When NiSiO₃ (space group C2/c) is calculated with r2SCAN+U, the computed smallest valence-to-conduction band separation at the same k-point is 3.66 eV.
When Mo₂SeS₃ (space group P2₁/m) is calculated with HSE06, the computed smallest valence-to-conduction band separation at the same k-point is 1.92 eV.
We ran HSE06 on MgGa₂SnN₄ (space group I4̄2m) and found that its computed smallest valence-to-conduction band separation at the same k-point is 2.29 eV.
We ran HSE06 on Ba₂La₂O₅ (space group P2₁/c) and found that its computed smallest valence-to-conduction band separation at the same k-point is 5.33 eV, its mass per unit volume is 6.44 g/cm^3 and its energy relative to competing phases is 14 meV/atom.
When Sr2GeTe2S2 (space group P21/m) is calculated with HSE06, the computed smallest valence-to-conduction band separation at the same k-point is 1.40 eV.
Measurements on YNbO4 (C2/c) find an optical gap of 4.3 eV (luminescence excitation spectrum). When fergusonite YNbO₄ is calculated with HSE06, the computed smallest valence-to-conduction band separation at the same k-point is 5.38 eV and the computed band gap including spin-orbit coupling is 5.24 eV.
When AgCuHgSiSe₄ (space group I4̄) is calculated with HSE06+D3, the computed smallest valence-to-conduction band separation at the same k-point is 1.03 eV, the computed band gap including spin-orbit coupling is 0.96 eV, the mass per unit volume is 6.42 g/cm^3 and the energy relative to competing phases is 15 meV/atom.
We ran r2SCANh on CsAg₃Se₂ (space group C2/m) and found that its computed smallest valence-to-conduction band separation at the same k-point is 1.04 eV, its mass per unit volume is 6.42 g/cm^3 and its energy relative to competing phases is -17 meV/atom.
We ran HSE06 on AgZnInTe₃ (space group Cm) and found that its computed smallest valence-to-conduction band separation at the same k-point is 1.02 eV.
When BaCdGa4O8 (space group P-31m) is calculated with HSEsol, the computed smallest valence-to-conduction band separation at the same k-point is 3.91 eV, the computed band gap including spin-orbit coupling is 3.83 eV, the mass per unit volume is 5.95 g/cm^3 and the energy relative to competing phases is 28 meV/atom.
When Cs2GeS3 (space group Cmce) is calculated with HSE06, the computed smallest valence-to-conduction band separation at the same k-point is 2.65 eV.
We ran HSE06 on NaS₂ (space group I4̄2d) and found that its computed smallest valence-to-conduction band separation at the same k-point is 3.17 eV.
We ran HSE06 on CdInAsS (space group R3m) and found that its computed smallest valence-to-conduction band separation at the same k-point is 0.86 eV, its mass per unit volume is 5.12 g/cm^3 and its energy relative to competing phases is 21 meV/atom.
In the lab, GeS (Pnma) shows a smallest direct gap of 1.6 eV (single crystal, room-temperature absorption). We ran HSE06 on orthorhombic GeS (space group Pnma) and found that its computed smallest valence-to-conduction band separation at the same k-point is 1.79 eV.
In experiments on Ga3O3(PO4) (R3m), the density is 4.807 g/cm³ (single crystal, 293 K, X-ray density, single-crystal XRD). When Ga3O3(PO4) (space group R3m) is calculated with r2SCANh, the computed smallest valence-to-conduction band separation at the same k-point is 5.26 eV, the computed band gap including spin-orbit coupling is 5.26 eV, the mass per unit volume is 4.85 g/cm^3 and the energy relative to competing phases is -3 meV/atom.
We ran HSEsol on Sr2Ti3O8 (space group Cmm2) and found that its computed smallest valence-to-conduction band separation at the same k-point is 3.59 eV, its computed band gap including spin-orbit coupling is 3.13 eV, its mass per unit volume is 4.99 g/cm^3 and its energy relative to competing phases is 37 meV/atom.
We ran HSE06 on Ba₂SrTeO₆ (space group C2/m) and found that its computed smallest valence-to-conduction band separation at the same k-point is 5.35 eV.
When Na₃Lu(PO₄)₂ (space group C2/m) is calculated with r2SCAN0, the computed smallest valence-to-conduction band separation at the same k-point is 7.94 eV, the mass per unit volume is 4.27 g/cm^3 and the energy relative to competing phases is -7 meV/atom.
We ran HSE06 on CuCdGaS₃ (space group C222₁) and found that its computed smallest valence-to-conduction band separation at the same k-point is 1.89 eV, its mass per unit volume is 4.51 g/cm^3 and its energy relative to competing phases is 21 meV/atom.
When Mg₂Cd₂Te₃Se (space group C2) is calculated with HSE06, the computed smallest valence-to-conduction band separation at the same k-point is 2.32 eV.
Measurements on LaZnAsO (P4/nmm) find a band gap of 1.5 eV (tetragonal ZrCuSiAs-type, quoted from earlier work). We ran HSE06 on ZrCuSiAs-type LaZnAsO and found that its computed smallest valence-to-conduction band separation at the same k-point is 1.31 eV.
We ran HSE06 on X2-Sc₂SiO₅ and found that its computed smallest valence-to-conduction band separation at the same k-point is 6.45 eV.
We ran HSE06 on SrSe₃ (space group Aea2) and found that its computed smallest valence-to-conduction band separation at the same k-point is 1.09 eV.
When HfSi₂O₆ (space group C2/c) is calculated with HSE06, the computed smallest valence-to-conduction band separation at the same k-point is 7.52 eV and the computed band gap including spin-orbit coupling is 7.43 eV.
Measurements on Zn2SiO4 (willemite, R-3) find a band gap of 5.4 eV. When Zn₂SiO₄ (space group Pnma) is calculated with HSE06, the computed smallest valence-to-conduction band separation at the same k-point is 4.67 eV.
When AgCd₂InSe₄ (space group I4̄2m) is calculated with HSE06, the computed smallest valence-to-conduction band separation at the same k-point is 1.17 eV.
We ran HSEsol on cubic CaZrF6 (space group Fm-3m) and found that its computed smallest valence-to-conduction band separation at the same k-point is 9.38 eV, its computed band gap including spin-orbit coupling is 9.34 eV, its mass per unit volume is 2.67 g/cm^3 and its energy relative to competing phases is 5 meV/atom.
When Na₂HgGeTe₄ (space group I4̄) is calculated with HSEsol, the computed smallest valence-to-conduction band separation at the same k-point is 1.72 eV, the mass per unit volume is 4.90 g/cm^3 and the energy relative to competing phases is 51 meV/atom.
We ran HSE06 on BiAuSe (space group Pca2₁) and found that its computed smallest valence-to-conduction band separation at the same k-point is 0.66 eV.
In experiments on Mg2Ge (Fm-3m), the smallest direct gap is 1.64 eV (antifluorite, E0 transition at k = 0, tentative assignment, electroreflectance). We ran HSE06 on cubic Mg₂Ge and found that its computed smallest valence-to-conduction band separation at the same k-point is 1.79 eV.
When LiZnBO3 (space group Cc) is calculated with HSE06, the computed smallest valence-to-conduction band separation at the same k-point is 5.93 eV, the mass per unit volume is 3.65 g/cm^3 and the energy relative to competing phases is 13 meV/atom.
We ran HSE06 on Mg₂InSbO₆ (space group R3) and found that its computed smallest valence-to-conduction band separation at the same k-point is 4.17 eV.